Simulation summary

PdCd3 (Pm-3m), -3% uniaxial strain along [001] / vdW-DF2 / atomic volume: 21 Å3/atom
W4VN5 (I4/m) / DFT (PBEsol) / atomic volume: 10 Å3/atom
lanthanum indate (R-3c), -2% uniaxial strain along [0001] / MACE-MPA-0 (machine-learned potential) / atomic volume: 14 Å3/atom [experimental value: unstrained LaInO3 (Pnma): volume 13.97 Å³/atom (295 K, diffraction)]
CaCdCo4O8 (F-43m), -1% biaxial strain in the (001) plane / SevenNet-0 (machine-learned potential) / atomic volume: 11 Å3/atom
Li5NCl2 (R-3m), at 12 GPa / DFT (PBEsol) / atomic volume: 11 Å3/atom
Li2ZnAl (Fm-3m) / DFT (PBE) / atomic volume: 15 Å3/atom
Cd5SeTe4 (I-4), +1.5% uniaxial strain along [110] / PET-OMat-S+D3(BJ) (machine-learned potential) / atomic volume: 34 Å3/atom
Be3ZnSe4 (P3m1) / PET-OMAD-S (machine-learned potential) / atomic volume: 18 Å3/atom